At the HSE06 level, calcium hexafluorozirconate (Cmcm) shows a calculated least direct gap of 9.28 eV, a density of 2.36 g/cm³ and an energy above competing phases of 41 meV/atom. At the r2SCAN+rVV10 level, cesium hexachlorobismuthate(III) (P21/c) shows a calculated least direct gap of 4.55 eV. According to r2SCANh, NaMnAs (P4/nmm) has a calculated least direct gap of 1.93 eV and a density of 4.04 g/cm³. Measurements on it find a density of 4.09 g/cm³ (Cu2Sb type, measured density). According to HSE06+D3, PdPtBr4 (P41) has a calculated least direct gap of 2.10 eV, a calculated band gap with spin-orbit coupling of 1.93 eV, a density of 6.91 g/cm³ and an energy above competing phases of -11 meV/atom. At the HSE06 level, Li2Zn(CO3)2 (R-3) shows a calculated least direct gap of 6.59 eV. According to HSE06, KNaSiF6 (P4/nmm) has a calculated least direct gap of 9.47 eV. According to HSE06, NaCl-type cadmium selenide has a calculated least direct gap of 1.91 eV. In experiments on CdSe (hexagonal, P63mc), the band gap is 1.74 eV. According to HSE06, rubidium tin trichloride (P213) has a calculated least direct gap of 4.46 eV. According to HSE06, NaBa2NbO6 (Imm2) has a calculated least direct gap of 4.82 eV. According to HSE06, RbK3Pt2C4 (P-3m1) has a calculated least direct gap of 1.61 eV. At the HSE06 level, the cesium barium germanide Cs2BaGe4 (R3m) shows a calculated least direct gap of 1.80 eV. According to HSE06, rock-salt barium selenide has a calculated least direct gap of 3.04 eV. Experimentally, it has a smallest direct gap of 3.66 eV (NaCl type, single crystal, 2 K, direct gap at X point). According to HSE06, the lead manganese fluoride PbMnF6 (R-3) has a calculated least direct gap of 4.32 eV and a density of 4.57 g/cm³. According to HSE06, the gold tantalum chloride AuTaCl7 (P1) has a calculated least direct gap of 2.29 eV. At the r2SCAN+rVV10 level, ZnPdF6 (R-3) shows a calculated least direct gap of 2.20 eV. According to r2SCAN0, lithium fluoroborate (Cmcm) has a calculated least direct gap of 12.67 eV, a density of 2.56 g/cm³ and an energy above competing phases of 7 meV/atom. In experiments on LiBF4 (P3121), the density is 1.967 g/cm³. According to HSE06, the magnesium cadmium zinc nitride Mg4CdZnN4 (I212121) has a calculated least direct gap of 1.58 eV. At the PBE level, cesium nickel trichloride (P63/mmc) shows a calculated least direct gap of 1.45 eV. When it is measured, the optical gap is 3.51 eV (powder, diffuse reflectance). At the r2SCAN+rVV10 level, the sodium gallium sulfide NaGaS2 (I222) shows a calculated least direct gap of 3.61 eV. At the HSEsol level, the rubidium aluminum sulfide RbAlS2 (C2/c) shows a calculated least direct gap of 4.36 eV, a density of 2.64 g/cm³ and an energy above competing phases of 20 meV/atom. At the HSE06 level, the lithium manganese arsenide LiMnAs (P4/nmm) shows a calculated least direct gap of 1.82 eV. At the r2SCANh level, cubic lead scandium niobate (Fm-3m) shows a calculated least direct gap of 3.70 eV, a density of 8.07 g/cm³ and an energy above competing phases of 49 meV/atom. As measured, Pb2ScNbO6 (alloy, Pm-3m) has a band gap of 3.2 eV (optical absorption edge). According to HSE06, Cs2CdTiTe4 (I-42m) has a calculated least direct gap of 2.32 eV. According to HSE06, the potassium nickel fluoride K2NiF5 (P4/mmm) has a calculated least direct gap of 3.55 eV and a density of 2.88 g/cm³. According to r2SCAN, the potassium lithium iodide KLi4I5 (I-4) has a calculated least direct gap of 4.77 eV. At the r2SCAN+rVV10 level, pharmacolite (CaHAsO4·2H2O) shows a calculated least direct gap of 5.02 eV. According to r2SCAN+rVV10, molybdenum triiodide (R-3) has a calculated least direct gap of 1.81 eV. According to HSE06, BaBeB2O5 (P21) has a calculated least direct gap of 4.22 eV. At the HSE06 level, YAgS2 (R-3m) shows a calculated least direct gap of 3.27 eV. According to r2SCAN, NiRh2O4 (Imma) has a calculated least direct gap of 0.82 eV. According to HSEsol, the barium copper thorium telluride BaCu2ThTe4 (Cm) has a calculated least direct gap of 1.29 eV, a density of 6.64 g/cm³ and an energy above competing phases of 8 meV/atom. At the HSE06 level, Sr2PdH4 (R3m) shows a calculated least direct gap of 1.89 eV.